Computed values

barium zirconate in I4/mcm, No. 140; r²SCAN (remark: doubtful: two programs disagree under PBEsol); shear modulus (VRH average) 95.62 GPa; Young's modulus E in the Hill approximation 238.9 GPa; elastic constant C44 84.59 GPa; ν (Hill average) 0.249; vL (polycrystal) 6.810 km s⁻¹; polycrystalline transverse sound velocity 3.936 km s⁻¹; vs measured: BaZrO3 (Pm-3m): Young's modulus = 240.5 GPa (polycrystal, 96% dense, 298 K), Poisson's ratio = 0.31; BaZrO3 (cubic perovskite, Pm-3m): shear modulus = 103 GPa
lithium hexafluoroniobate in R-3, No. 148; SevenNet-l3i5 (machine-learned potential) (remark: doubtful); shear modulus (VRH average) 18.06 GPa; Young's modulus E in the Hill approximation 44.42 GPa; elastic constant C11 50.21 GPa; elastic constant C12 14.22 GPa; elastic constant C13 17.69 GPa; elastic constant C33 46.95 GPa
BaHfSe3 in Amm2, No. 38; PET-MAD-S 1.6 (machine-learned potential) (remark: doubtful: the cell is unstable against strain in DFT); shear modulus (VRH average) 33.42 GPa; Young's modulus E in the Hill approximation 85.57 GPa; ν (Hill average) 0.280; vL (polycrystal) 4.107 km s⁻¹; polycrystalline transverse sound velocity 2.271 km s⁻¹; Debye temperature from elastic constants 247.1 K
ordered Hg0.4Cd0.6Te in R3m, No. 160; Stillinger-Weber (force field); shear modulus (VRH average) 17.61 GPa; Young's modulus E in the Hill approximation 46.42 GPa; elastic constant C11 68.18 GPa; elastic constant C12 30.88 GPa; elastic constant C13 28.48 GPa; elastic constant C33 70.44 GPa
LiRa2ReO6 in Fm-3m; PET-MAD-S 1.6 (machine-learned potential); shear modulus (VRH average) 60.22 GPa; Young's modulus E in the Hill approximation 131.7 GPa; elastic constant C11 114.7 GPa; elastic constant C12 23.54 GPa; elastic constant C44 72.55 GPa; ν (Hill average) 0.093
Ca2MnI6 in P-31m, No. 162; rev-vdW-DF2; shear modulus (VRH average) 8.12 GPa; Young's modulus E in the Hill approximation 20.63 GPa; elastic constant C11 35.70 GPa; elastic constant C12 10.02 GPa; elastic constant C13 7.06 GPa; elastic constant C33 20.48 GPa
Mn3AlB4 in Pmmm, No. 47; SevenNet-l3i5 (machine-learned potential) (remark: doubtful: it relaxed to a cell whose proportions differ from the given one's by over 8%); shear modulus (VRH average) 89.37 GPa; Young's modulus E in the Hill approximation 236.9 GPa; ν (Hill average) 0.325; vL (polycrystal) 7.795 km s⁻¹; polycrystalline transverse sound velocity 3.968 km s⁻¹; Debye temperature from elastic constants 646.3 K
C15 PuNi2; MACE-MPA-0 (machine-learned potential) (remark: doubtful: the cell is unstable against strain in DFT); shear modulus (VRH average) 52.60 GPa; Young's modulus E in the Hill approximation 140.4 GPa; elastic constant C11 201.8 GPa; elastic constant C12 112.0 GPa; elastic constant C44 58.42 GPa; ν (Hill average) 0.335
Hf3PtS4Te4 in R3m, No. 160; MACE-MPA-0 (machine-learned potential); shear modulus (VRH average) 13.85 GPa; Young's modulus E in the Hill approximation 36.26 GPa; elastic constant C11 48.43 GPa; elastic constant C12 20.68 GPa; elastic constant C13 20.95 GPa; elastic constant C33 64.98 GPa
CrFe5Pd2 in I4/mmm; PET-OMat-S (machine-learned potential); shear modulus (VRH average) 47.92 GPa; Young's modulus E in the Hill approximation 128.6 GPa; elastic constant C11 160.6 GPa; elastic constant C12 130.6 GPa; elastic constant C13 113.2 GPa; elastic constant C33 178.8 GPa
Sc2Au2Cd3 in C2/m, No. 12; PET-MAD-S 1.6 (machine-learned potential); shear modulus (VRH average) 15.22 GPa; Young's modulus E in the Hill approximation 42.76 GPa; ν (Hill average) 0.404; vL (polycrystal) 3.166 km s⁻¹; polycrystalline transverse sound velocity 1.268 km s⁻¹; Debye temperature from elastic constants 156.1 K
Sc2AuIn in P4/mmm, No. 123; HSE06 (remark: doubtful); shear modulus (VRH average) 32.90 GPa; ν (Hill average) 0.331; vL (polycrystal) 4.056 km s⁻¹; polycrystalline transverse sound velocity 2.040 km s⁻¹; Debye temperature from elastic constants 246.5 K
Zn4O3Te in I-42m, No. 121; SG4; shear modulus (VRH average) 27.36 GPa; Young's modulus E in the Hill approximation 75.35 GPa; elastic constant C11 148.7 GPa; elastic constant C12 97.06 GPa; elastic constant C13 93.46 GPa; elastic constant C33 97.28 GPa
Ni2Au in P-3m1, No. 164, fixed Rh2Au cell; PET-OMat-S (machine-learned potential); shear modulus (VRH average) 25.98 GPa; Young's modulus E in the Hill approximation 68.60 GPa; elastic constant C11 141.1 GPa; elastic constant C12 78.28 GPa; elastic constant C13 32.95 GPa; elastic constant C33 66.72 GPa
cobalt chloride in P-3m1, No. 164; r2SCAN+rVV10; shear modulus (VRH average) 14.59 GPa; Young's modulus E in the Hill approximation 37.62 GPa; largest local spin magnetic moment μ_spin 2.624 μ_B; relative energy E_rel (reference: R-3m structure) -0.08 meV/atom; ν (Hill average) 0.289; vs measured: CoCl2 (R-3m): ordered moment = 3.15 μB (for Co, 4.2 K)
Pt2B in P63/mmc, No. 194; MACE-MPA-0 (machine-learned potential); shear modulus (VRH average) 20.02 GPa; Young's modulus E in the Hill approximation 58.10 GPa; elastic constant C11 204.2 GPa; elastic constant C12 187.9 GPa; elastic constant C13 173.1 GPa; elastic constant C33 359.2 GPa
CsKPdSi2 in P-6m2; r²SCAN; shear modulus (VRH average) 8.51 GPa; Young's modulus E in the Hill approximation 22.36 GPa; ν (Hill average) 0.313
CrCo3Te4 in P-43m, No. 215; MACE-MPA-0 (machine-learned potential); shear modulus (VRH average) 20.94 GPa; Young's modulus E in the Hill approximation 52.11 GPa; elastic constant C11 59.30 GPa; elastic constant C12 21.24 GPa; elastic constant C44 22.33 GPa; ν (Hill average) 0.244
ordered La3Ga0.75Al0.25 in P4/mmm, No. 123; PET-OMat-S (machine-learned potential); shear modulus (VRH average) 16.68 GPa; Young's modulus E in the Hill approximation 43.51 GPa; elastic constant C11 49.75 GPa; elastic constant C12 30.83 GPa; elastic constant C13 30.56 GPa; elastic constant C33 49.77 GPa
ScInAl2O6 in P-3m1, No. 164; SevenNet-l3i5+D3(BJ) (machine-learned potential); shear modulus (VRH average) 92.44 GPa; Young's modulus E in the Hill approximation 239.5 GPa; elastic constant C11 299.9 GPa; elastic constant C12 156.2 GPa; elastic constant C13 134.9 GPa; elastic constant C33 305.8 GPa
IrAsF6 in R-3, No. 148; SevenNet-0 (machine-learned potential); shear modulus (VRH average) 19.96 GPa; Young's modulus E in the Hill approximation 48.86 GPa; elastic constant C11 47.03 GPa; elastic constant C12 4.12 GPa; elastic constant C13 32.28 GPa; elastic constant C33 79.55 GPa
Hg4Ag5 in I4/mmm; SevenNet-0 (machine-learned potential); shear modulus (VRH average) 4.47 GPa; Young's modulus E in the Hill approximation 13.08 GPa; elastic constant C11 66.87 GPa; elastic constant C12 63.68 GPa; elastic constant C13 56.65 GPa; elastic constant C33 72.05 GPa
Fe2PtNi4 in Imm2, No. 44; PET-OMat-S (machine-learned potential); shear modulus (VRH average) 82.88 GPa; Young's modulus E in the Hill approximation 200.1 GPa; ν (Hill average) 0.207; vL (polycrystal) 4.553 km s⁻¹; polycrystalline transverse sound velocity 2.767 km s⁻¹; Debye temperature from elastic constants 399.0 K
CaTiIrAl in F-43m; LDA; shear modulus (VRH average) 55.84 GPa; Young's modulus E in the Hill approximation 148.0 GPa; elastic constant C11 207.9 GPa; elastic constant C12 108.0 GPa; elastic constant C44 60.15 GPa